Formula, Symmetry, Method, Cell volume per atom [A^3/atom], expt.
Co2Ge4LaY, "Amm2, #38", r2SCAN, 18.4, -
HoZnPO, R-3m, r2SCAN, 16.1, -
B2CuO6Yb2, "C2/m, #12", r2SCAN, 10.7, -
NiSeY2, "Cmcm, #63", r2SCAN, 22.2, -
Cs2RbPuF6, Fm-3m, r2SCAN, 23.9, -
Fe4Ge2Y, "P42/mnm, #136", r2SCAN, 15.2, -
Rb3PaGe2Te6, C2/m, r²SCAN+rVV10, 35.7, -
CrHP2O7·7H2O, "P-1, #2", r²SCAN+U+rVV10, 8.5, volume = 8.91 Å³/atom (diffraction)
Sc3Ni4Si4, Immm, r2SCAN, 14.1, -
Na2Po5, "C2/m, #12", r²SCAN+rVV10, 35.7, -
Pd2Sc3Y4, "C2/m, #12", r2SCAN, 26.4, -
Bi2CdGeO6, P21/c, r2SCAN, 15.1, -
Mg2Pt3Zn, "Cmmm, #65", r2SCAN, 15.0, -
Cd2LiRh, "Fm-3m, #225", r2SCAN, 16.5, -
In3La2Zn2, "Cmcm, #63", r2SCAN, 25.6, -
Cs4H6Ir, "R-3c, #167", r²SCAN+rVV10, 27.5, -